Simulation summary

YSc4InN6 (Cm, No. 8) (uniaxial [010] strain of -4.5%, laterally clamped) was studied in DFT (PBEsol), where its calculated E_g equals 0.35 eV. Within PBE+U, GdMn4B4 (P4_2/nmc, No. 137) is found to have an a of 5.102 angstrom and a lattice constant c of 7.181 angstrom. MnCoPd3Ni3 (P-4m2, No. 115) ((001) in-plane biaxial strain of +1%, no out-of-plane cell relaxation) was studied in DFT (PBEsol), where its net magnetization equals 1.06 μ_B/atom. CdCuAl4O8 (F-43m, No. 216) was studied in DFT (r2SCAN) (remark: doubtful), where its mean density of states in a window of roughly ±0.4 eV centred on E_F equals 0.222 states/eV per atom and its electron spin polarization in an energy window around E_F equals -97.00 %. ordered ZnS0.5Te0.5 (P3m1, No. 156) (ε_biax = -1.5% in the (11-20) plane) was studied in DFT (PBEsol), where its lowest zone-center optical phonon frequency (negative if imaginary) equals 42.78 1/cm. layered α-LiAlO2 (ε_biax = +0.5% in the (11-20) plane) was studied in HSE06@PBE, where its calculated E_g equals 8.61 eV. Within PBE+rVV10L, Ge2CO6 (C2, No. 5) is found to have a calculated E_g of 3.70 eV. Within PBE+D3(BJ), NbMoS4 (P-6m2, No. 187) (ε_biax = +2% in the (0001) plane) is found to have a DOS at the Fermi level of 0.461 states/eV per atom, a strain-induced change in total energy of 11.26 meV atom⁻¹ and an average in-plane normal stress (+ tensile, − compressive) of 4.845 GPa. TaRuCo2 (P4/mmm, No. 123) was studied in DFT (PBE), where its lowest zone-center optical phonon frequency (negative if imaginary) equals 134.7 1/cm. ordered Hf0.4Zr0.6O2 (I4/mmm, No. 139) (ε_biax = +1% in the (001) plane) was studied in DFT (PBEsol), where its calculated lowest direct band-gap energy E_dir equals 3.300 eV. InAlO3 (Imma, No. 74) was studied in vdW-DF, where its bulk elastic modulus equals 167 GPa. Within DFT (PBEsol), Sc2AlN3 (C2/m, No. 12) is found to have a mean atomic volume of 10.3 A^3/atom. ordered K0.5Li0.5Te (P6_3/mmc, No. 194) (at 2 GPa) was studied in DFT (PBE) (remark: without LO-TO splitting), where its highest phonon wavenumber at q = 0 (without LO–TO splitting) equals 203 1/cm. Experiment gives Cu2ZnSnS4 (I-4) a volume of 20.02 Å³/atom (293 K, diffraction). Cu2ZnSnS4 (I-4, No. 82) was studied in PET-OMat-S (machine-learned potential), where its mean atomic volume equals 20.3 A^3/atom. Experimentally, unstrained EuZn2Ge2 (I4/mmm) has a saturation moment per atom of 1.32 μB (powder, in a saturating field, 2 K, magnetization at 5.5 T). Within DFT (PBE), EuZn2Ge2 (P4/nmm) (+4.5% shear strain between [110] and [001]) is found to have a net magnetization of 1.38 μ_B/atom. Within vdW-DF, LiRhIn2 (Fm-3m, No. 225) is found to have a bulk elastic modulus of 72 GPa.